{"formula": "SrBeTiPb2", "sg": "P4/nmm", "case": "-0.75% biaxial strain in the (001) plane", "xc": "PET-OMat-S (machine-learned potential)", "volume [Å³/atom]": 24.7}
{"formula": "monoclinic Al2GaInO6", "sg": "Cm", "case": "+1.5% biaxial strain parallel to (100)", "xc": "PBE", "first-shell O bond distance (max.) [Å]": 2.247, "ε_⊥ (normal to the (100) plane) [%]": -1.810}
{"formula": "cubic NbPbO3", "sg": "Pm-3m", "xc": "PBEsol", "volume [Å³/atom]": 13.2}
{"formula": "gamma-CuI", "sg": "F-43m", "case": "-1% biaxial strain in the (111) plane", "xc": "PET-MAD-S 1.6 (machine-learned potential)", "volume [Å³/atom]": 26.8, "measured": "unstrained CuI (F-43m): volume 29.08 Å³/atom (diffraction)"}
{"formula": "monoclinic Ni7PdSi8", "sg": "Cm", "case": "-3% (001) biaxial strain, out-of-plane dimension fixed", "xc": "GFN1-xTB (tight binding)", "remark": "doubtful: it relaxed to a cell whose proportions differ from the given one's by over 8%", "energy difference ΔE with respect to the unstrained lattice [meV atom⁻¹]": 19.08, "mean in-plane stress (negative in compression) [GPa]": -7.924}
{"formula": "monoclinic MgSiO3", "sg": "Cm", "xc": "PBEsol", "total (electronic + ionic) dielectric constant": 13.8, "measured": "MgSiO3 (enstatite, Pbca): static permittivity 8 (typical rounded value, at MHz to GHz)"}
{"formula": "InSbSTe2", "case": "nanosheet", "xc": "PW91", "remark": "doubtful", "ionization energy [eV]": 5.86}
{"formula": "monoclinic SiMo4Ge7", "sg": "Pm", "xc": "r2SCAN", "volume [Å³/atom]": 15.5}
{"formula": "Mn2OSe", "sg": "P-4m2", "case": "+2% biaxial strain in the (001) plane", "xc": "HSEsol", "largest local spin magnetic moment μ_spin [Bohr magnetons]": 4.287}
{"formula": "Sc2Se2Te", "case": "nanosheet, biaxially strained in plane by +1.5%", "xc": "GLLB-SC", "direction-averaged hole mass m_h (harmonic mean) [m_0]": 0.384}
{"formula": "monoclinic Al2Sc3N5", "sg": "C2/m", "xc": "PET-MAD-S 1.6 (machine-learned potential)", "volume [Å³/atom]": 10.1}
{"formula": "orthorhombic HfSnS3", "sg": "Pnma", "case": "under uniaxial strain of -2% in the [010] direction", "xc": "HSEsol", "calculated energy gap [eV]": 1.42}
{"formula": "Sn3Ge3N8", "sg": "R3", "case": "-0.8% biaxial strain in the (0001) plane", "xc": "PBE", "ε_⊥ (normal to the (0001) plane) [%]": 0.399}
{"formula": "matlockite-type BiOBr", "case": "+1.6% biaxial strain parallel to (001)", "xc": "r2SCAN", "electron effective mass m* [m_0]": 0.38}
{"formula": "ZnSiTe3", "case": "sheet", "xc": "PBEsol", "remark": "doubtful", "vacuum work function [eV]": 4.77}
{"formula": "trigonal PtSnS4", "sg": "P3m1", "xc": "PET-OMat-S+D3(BJ) (machine-learned potential)", "elastic tensor component C44 [GPa]": 12.73, "Poisson's ratio from the Hill-averaged bulk and shear moduli": 0.251}
{"formula": "tetragonal InAl", "sg": "P4/mmm", "xc": "PBEsol", "volume [Å³/atom]": 21.1}
{"formula": "monoclinic VTaSi4", "sg": "P2", "case": "+2% biaxial strain parallel to (100)", "xc": "PBEsol", "calculated energy gap [eV]": 0.00}
{"formula": "hexagonal NbTaC2", "sg": "P-6m2", "xc": "LDA (VWN)", "density of states within about 0.2 eV of the Fermi energy [states/eV per atom]": 0.838, "mean Fermi velocity ⟨v_F⟩ [10⁵ m/s]": 3.312}
{"formula": "monoclinic Y3LaO6", "sg": "Cm", "xc": "PBEsol", "remark": "doubtful", "electron effective mass m* [m_0]": 1.04}
{"formula": "orthorhombic PtZrSi2", "sg": "Pmn21", "case": "+3% (001) biaxial strain, out-of-plane dimension fixed", "xc": "LDA", "density of states within about 0.2 eV of the Fermi energy [states/eV per atom]": 0.282, "energy difference ΔE with respect to the unstrained lattice [meV atom⁻¹]": 33.28, "mean in-plane stress (negative in compression) [GPa]": 10.81}
{"formula": "rhombohedral Al2Cs2SO3", "sg": "R-3m", "xc": "LDA", "heat of formation [eV atom⁻¹]": -2.44}
{"formula": "monoclinic Al2Ga4As5Sb", "sg": "Pm", "xc": "PET-MAD-S 1.6 (machine-learned potential)", "heat of formation [eV atom⁻¹]": -0.43}
{"formula": "Hf3ZrO8", "sg": "P-42m", "case": "-2.25% biaxial strain in the (001) plane", "xc": "r2SCAN", "ε_⊥ (normal to the (001) plane) [%]": 1.147}
{"formula": "monoclinic VP2O7", "sg": "P21", "case": "+2.4% biaxial strain parallel to (100)", "xc": "PBE", "volume [Å³/atom]": 13.6, "measured": "unstrained VP2O7 (P21): volume 12.38 Å³/atom (diffraction)"}
{"formula": "cubic Cs2SiF6", "sg": "Fm-3m", "xc": "PBE+D3", "G_Hill [GPa]": 6.61, "E_Hill [GPa]": 17.95, "elastic tensor component C11 [GPa]": 30.76, "elastic tensor component C12 [GPa]": 16.47, "elastic tensor component C44 [GPa]": 6.27}
{"formula": "trigonal CuPtCo", "sg": "P3m1", "case": "constrained to the CoAgCu lattice", "xc": "optB88-vdW", "density of states within about 0.4 eV of the Fermi energy [states/eV per atom]": 1.100, "largest local spin magnetic moment μ_spin [Bohr magnetons]": 1.794}
{"formula": "orthorhombic MoWN2", "sg": "Pnnm", "xc": "PET-OMat-S (machine-learned potential)", "remark": "without LO-TO splitting", "highest phonon wavenumber at q = 0 (without LO–TO splitting) [cm^-1]": 608}
{"formula": "rhombohedral Mg2AsBr", "sg": "R-3m", "case": "+0.5% biaxial strain parallel to (10-10)", "xc": "PBE", "calculated lowest direct bandgap [eV]": 0.782}
{"formula": "monoclinic Sn3GeSi2N8", "sg": "Pm", "xc": "PBE", "cell length a [Å]": 8.285, "lattice parameter b [Å]": 3.203, "lattice constant c [Å]": 8.354, "crystallographic density D_x [g/cm³]": 5.080, "mean nearest-neighbour distance [Å]": 1.845, "β (conventional cell) [deg]": 118.3}
{"formula": "trigonal AlCoW", "sg": "P3112", "xc": "MACE-MPA-0 (machine-learned potential)", "volume [Å³/atom]": 13.4}
{"formula": "rhombohedral MoCrN2", "sg": "R-3m", "xc": "AM05", "remark": "not the ground state", "density of states within about 0.2 eV of the Fermi energy [states/eV per atom]": 0.665, "mean Fermi velocity ⟨v_F⟩ [10⁵ m/s]": 3.495, "electron spin polarization in an energy window around E_F [%]": 41.27, "largest local spin magnetic moment μ_spin [Bohr magnetons]": 2.595}